First-principles data

Formula  Space group  Method  Remark  Calculated band gap [eV]  lab value
AgSn3SbTe5  R3m  DFT-HSE06  -  0.23  -
Dy2TiAl3  R-3m  DFT-r2SCAN  4f levels left out  0.00  -
KCu<sub>3</sub>S<sub>2</sub>  C2/m  DFT-HSE06  -  1.53  band gap = 1.46 eV (powder, UV-vis absorption)
cubic cesium hexabromostannate  -  DFT-HSE06  -  2.36  -
Zr(CN<sub>2</sub>)<sub>2</sub>  Pbcn  r²SCAN+D4  -  2.92  -
GaGeSe  P6<sub>3</sub>mc  HSE06 with spin-orbit coupling  -  1.00  -
orthorhombic calcium metagermanate perovskite  -  DD-r²SCANH with spin-orbit coupling  -  5.01  -
ordered K<sub>0.25</sub>Li<sub>0.75</sub>NO<sub>3</sub>  R32  DFT-r2SCAN  -  3.34  -